DFT results

With PBEsol, we obtain for rhombohedral YBO$_{3}$ (yttrium orthoborate) in #167 a formation enthalpy of -3.15 eV atom⁻¹.

Calculations on rhombohedral Y$_{3}$O in #167 with r2SCAN yield a formation enthalpy of -1.51 eV atom⁻¹.

Calculations on cubic Li$_{12}$MgZn$_{12}$In$_{4}$Ge$_{16}$ in #217 with PBEsol yield a volume of 18.4 Å3/atom.

Calculations on orthorhombic Zn$_{3}$Ga$_{2}$Te$_{4}$ in #25 with r²SCAN+rVV10 yield a magnetization M of 0.00 μB/atom.

Calculations on orthorhombic Bi$_{2}$Te$_{3}$ (dibismuth tritelluride) in #70 (temperature: 600, bands: hse06, doping: 19) with Boltzmann transport in two models of scattering (r²SCAN's bands fitted to HSE06's, with spin-orbit coupling) yield a two-signed S(600 K) of -122 μV K⁻¹.

With r²SCAN+rVV10, we obtain for tetragonal ordered MgSe$_{0.5}$S$_{0.5}$ in #115 a bulk elastic modulus of 56 GPa.

With r²SCAN+rVV10, we obtain for monoclinic CrVO$_{2}$(OH)$_{2}$ in #6 a density of 4.00 g/cm^3, an energy relative to competing phases of 40 meV per atom and a cohesion energy of 5.10 eV atom⁻¹.

Calculations on trigonal Li$_{15}$Al$_{2}$N$_{2}$ in #156 with r²SCAN, from the optical spectrum yield a Drude plasma frequency of 5.08 eV.

Calculations on ScGe3 in Cmcm with r2SCAN yield an RMS Fermi velocity v$_{F}$,rms of 7.96 10⁵ m/s, a plasma frequency ω$_{p}$ along a of 5.90 eV, an unscreened plasma frequency along b of 3.44 eV and a ħω_p,c of 6.16 eV.

With r2SCAN, we obtain for stannite-type AZTS(103) a surface formation energy of 0.48 J m-2.

Calculations on Tl2SiTe3 in P-1 (temperature: 600, bands: hse06, carriers: electrons, doping: 19) with phonons at Γ and the response to a field (r²SCAN+rVV10) yield an ε$_{s}$ (AMSET input) of 17.4 and an effective polar optical phonon energy of 10 meV.

With strained cells' stresses (r²SCAN+rVV10), we obtain for Pb2HfSe4 in Pbam (temperature: 900, bands: hse06, carriers: electrons, doping: 19) a longitudinal elastic constant supplied to AMSET of 60 GPa.

As measured, MgV2O4 (Fd-3m) has a volume of 10.66 Å³/atom (diffraction). Calculations on tetragonal MgV$_{2}$O$_{4}$ in #141 with r2SCAN yield a volume of 10.6 Å3/atom.

Calculations on tetragonal TlCu$_{4}$S$_{3}$ in #123 with r2SCAN yield a lowest plasma energy E$_{p}$ over electric-field directions of 1.24 eV, an intermediate principal plasma energy normalized to the largest of 1, a solar-weighted absorptance of a planar surface of 70 %, a luminous transmittance in daylight (200 nm film) of 2 %, a −Re(ε)/Im(ε) at a wavelength of 555 nm of 0.00 and an optical reflectance for 555 nm light of 31 %.

With r2SCAN, we obtain for Cr3O8 in Cmmm a formation enthalpy of -1.56 eV atom⁻¹.

Calculations on cubic Sr$_{6}$SnO$_{8}$ in #225 with HSE06 yield a calculated E$_{g}$ of 3.98 eV.

Calculations on Cs2ScRe(CN)6 in Fm-3m with r²SCAN+rVV10 yield a density of 3.51 g/cm^3, an energy relative to competing phases of -18 meV per atom and a cohesion energy of 6.08 eV atom⁻¹.

Calculations on orthorhombic B$_{2}$AsP in #31 with PBEsol, with HSE06's band energies yield a share of electron resistivity from LA and TA phonon scattering (nearest 5%) of 45 %, an electron momentum scattering time of 300 fs, a mobility of electrons along the most favourable axis, calculated with full matrix elements of 2200 cm²/(V s), a magnitude of the Seebeck coefficient at an electron concentration of 10¹⁸ cm⁻³ in that model of 430 μV K⁻¹, a m*$_{DOS}$ (electrons, HSE06 bands) of 0.77 m₀ and a μ$_{w}$ (n-type) of 1200 cm²/(V s).

With r²SCAN+rVV10, from the Fermi surface, we obtain for Au2Sn in P-3m1 a ⟨ω$_{p}$⟩ of 8.70 eV.

Calculations on trigonal KGa$_{3}$Al$_{2}$SnP$_{6}$ in #156 with HSE06 yield a volume of 22.4 Å3/atom.

Calculations on cubic YbS$_{2}$ in #205 (temperature: 300) with Boltzmann equation in the hybrid HSE06 yield an orientation-averaged phonon thermal conductivity at 300 K calculated with the HSE06 hybrid functional of 2.4 W/mK, a phonon thermal conductivity κ$_{ph}$ in the direction where it is lowest, from the Boltzmann equation with HSE06 at 300 K of 2.35 W/mK, a κ$_{L}$ anisotropy (max/min) at 300 K from the HSE06 phonon BTE of 1.00, an average fractional linewidth Γ/ω at T = 300 K from the HSE06 phonon BTE of 1.90 % and a relative weight of the Wigner coherence term in κ$_{lat}$ at 300 K (BTE with the HSE06 hybrid functional) of 4.30 %.

Calculations on monoclinic Ga$_{3}$Al$_{6}$Sb$_{5}$As$_{4}$ in #5 with r²SCAN+rVV10 yield a bulk elastic modulus of 65 GPa.

With Boltzmann equation in r²SCAN+U, we obtain for orthorhombic NaFePtO$_{4}$ in #26 (remark: without scattering by spins) a lattice thermal conductivity anisotropy κ$_{max}$/κ$_{min}$ at 300 K (r2SCAN+U) of 3.9, a lattice thermal conductivity along the least conductive direction at 300 K (r2SCAN+U) of 5.97 W/mK and a Tr(κ$_{ph}$)/3 at 300 K from the phonon Boltzmann equation at the r2SCAN+U level of 12.11 W/mK.

Experimentally, Tl2O (R-3m) has a volume of 22.51 Å³/atom (diffraction). With r2SCAN, we obtain for Tl2O in Fd-3m a volume of 22.9 Å3/atom.